{"formula": "magnesium sulfide (MgS)", "sg": "No. 186", "xc": "r²SCAN+D3(BJ)", "lowest optical phonon at the zone centre (negative if imaginary) [cm⁻¹]": 46.72, "mean electronic relative permittivity": 3.766, "long-wavelength refractive index (mean over directions)": 1.941, "birefringence (extraordinary less ordinary index)": 0.007, "experimental value": "MgS (Fm-3m): refractive index 2.268 (at 589 nm, 298 K); MgS (rock salt, Fm-3m): electronic permittivity 5.1"}
{"formula": "AlB₃N₂Sb₂", "sg": "No. 25", "xc": "r²SCAN+rVV10", "volume [Å³ per atom]": 16.6}
{"formula": "Zr₂VWMn₄", "sg": "No. 166", "xc": "PET-OMat-S (machine-learned potential)", "formation energy [eV per atom]": -0.09}
{"formula": "CsNiCl3-type cesium cadmium bromide", "case": "-0.5% strain applied along the [0001] axis", "xc": "PET-OMAD-S (machine-learned potential)", "volume [Å³ per atom]": 33.6, "experimental value": "unstrained CsCdBr3 (P63mc): volume 34.87 Å³/atom (293 K, diffraction)"}
{"formula": "γ-TiAl", "sg": "P4/mmm", "xc": "GGA-PBE", "density [g/cm³]": 3.830, "mean distance to the nearest neighbour [Å]": 2.821, "lattice constant a [Å]": 2.821, "lattice constant c [Å]": 4.077, "mean distance from the Ti site to its 12 nearest neighbours [Å]": 2.842, "experimental value": "TiAl (tetragonal P4/mmm): a = 2.831, c = 4.067 Å (phase in multiphase Ta-doped Ti-Al alloy, XRD Rietveld refinement); TiAl (γ, P4/mmm): density 3.7 g/cm³"}
{"formula": "ordered InTe₀.₅S₀.₅", "sg": "No. 11", "xc": "GGA-PBEsol", "volume [Å³ per atom]": 27.7}
{"formula": "CdAg₂Ge", "sg": "No. 225", "xc": "SCAN", "density of states within about 0.2 eV of the Fermi level [states/eV per atom]": 0.313, "mean Fermi velocity [10⁵ m/s]": 9.336}
{"formula": "Li₃SrScTe₄", "sg": "No. 215", "xc": "GGA-PBE", "remark": "doubtful", "electron effective mass [electron masses]": 1.14}